- Co2RhLa [R-3m, no. 166]: SevenNet-0 (machine-learned potential) V/N 18.3 Å³/atom
- GaAlP2 [R3m], +1.5% biaxial strain in the (0001) plane: r2SCAN+D3(BJ) V/N 20.8 Å³/atom
- BaTiAs2O8 [C2/m]: vdW-DF2 V/N 15.9 Å³/atom
- SnCdPbS3 [P3m1, no. 156], -1.5% equibiaxial strain in (0001): MS2 V/N 23.2 Å³/atom
- Mg2HgZn2Se5 [I-4m2]: DFT (r2SCAN) V/N 25.4 Å³/atom
- 15R-ZnS, uniaxial strain ε = +3.6% along [11-20]: MACE-MPA-0 (machine-learned potential) V/N 20.5 Å³/atom; vs experimental value: unstrained ZnS (15-layer polytype, R3m): volume 19.85 Å³/atom (diffraction)
- KCN [Cc, no. 9]: DFT-PBEsol V/N 22.4 Å³/atom
- CdNaI3 [C2/m, no. 12]: HSE06+D3(BJ) V/N 34.1 Å³/atom
- Bi2GaInO8 [P-1, no. 2]: hybrid DFT (HSE06) V/N 12.5 Å³/atom
- SrH2PbO2BrCl [Cm, no. 8]: AM05 V/N 18.8 Å³/atom
- TaNb2Mo3 [P4/mmm]: hybrid DFT (HSE06) V/N 16.5 Å³/atom
- Al3CoSc3Ge2 [P-62m, no. 189], +0.5% equibiaxial strain in (10-10): SevenNet-l3i5 (machine-learned potential) V/N 17.1 Å³/atom